{"formula": "ThOSe", "sg": "P4/nmm", "xc": "rev-vdW-DF2", "E_f [eV per atom]": -3.06}
{"formula": "FeSi-type MnSi", "xc": "DFT (LDA)", "spin moment of manganese [μ_B]": 0.66, "observed": "ordered moment 0.4 μB (B20, for Mn, approximate, low-temperature helical phase)"}
{"formula": "AsI3", "sg": "R-3", "case": "structure relaxed with r2SCAN+rVV10", "xc": "HISS", "calculated electronic band gap [eV]": 3.08, "observed": "band gap 2.08 eV (293 K, indirect, optical absorption)"}
{"formula": "BiCuOSe", "sg": "P4/nmm", "xc": "HSE06+D3", "C33 [GPa]": 118, "C44 [GPa]": 49.2, "C66 [GPa]": 58.7}
{"formula": "CaNb2O6", "sg": "Pbcn", "xc": "DFT-r2SCAN", "cohesive energy (Ec) [eV per atom]": 6.66}
{"formula": "Gd2O3", "sg": "Ia-3", "xc": "RPBE", "spin moment of gadolinium [μ_B]": 6.81}
{"formula": "α-GaTe", "xc": "BLYP", "remark": "it relaxed far from the starting structure; the highest polar mode's", "Γ-point TO mode frequency [cm-1]": 244}
{"formula": "Pt2Si", "sg": "I4/mmm", "xc": "DFT-PBEsol", "lattice parameter a [Å]": 3.932, "unit-cell edge length c [Å]": 5.934, "observed": "a = 3.933, c = 5.91 Å"}
{"formula": "rock-salt RbCl", "sg": "Fm-3m", "xc": "r2SCAN+D4", "C33 [GPa]": 42.4, "C44 [GPa]": 4.7, "C66 [GPa]": 4.7, "observed": "C44 4.65 GPa (NaCl structure, single crystal, 298 K, adiabatic, ultrasonic)"}
{"formula": "perovskite RbMnF3", "sg": "Pm-3m", "xc": "DFT-HSE06", "static dielectric constant κ": 8.6, "observed": "static permittivity 8 (298 K, approximate, 100 Hz to 10 MHz, bridge method)"}
{"formula": "tetragonal Mn2Sb", "sg": "P4/nmm", "xc": "r2SCAN+D3", "remark": "D3 may have made this false", "E_f [eV per atom]": -0.21, "observed": "formation enthalpy -7.8 kcal/mol (298 K)"}
{"formula": "wurtzite MgTe", "sg": "P6_3mc", "xc": "PET-OMat (a learned potential that was trained on PBE), at its own relaxed structure and not DFT's", "cell volume per atom [Å^3/atom]": 34.5, "observed": "volume 33.00 Å³/atom (diffraction)"}
{"formula": "α-Ti", "xc": "B3LYP", "C33 [GPa]": 208, "C44 [GPa]": 70.0, "C66 [GPa]": 73.6, "observed": "C33 181 GPa (α (hcp), single crystal, 298 K), C44 47 GPa (hexagonal, single crystal, 298 K), C66 35.2 GPa (single crystal)"}
{"formula": "ErPt2", "sg": "Fd-3m", "xc": "MS2", "lattice parameter a [Å]": 7.540, "observed": "a = 7.575 Å (diffraction)"}
{"formula": "α-CaF2", "xc": "vdW-DF2", "Γ-point TO mode frequency [cm-1]": 245, "observed": "zone-centre TO phonon 266 cm⁻¹ (infrared absorption maximum)"}
{"formula": "siderite (FeCO3)", "xc": "LAK, Reuss's bound, as under hydrostatic pressure", "bulk modulus B0 [GPa]": 116, "observed": "bulk modulus 123.7 GPa (siderite, adiabatic)"}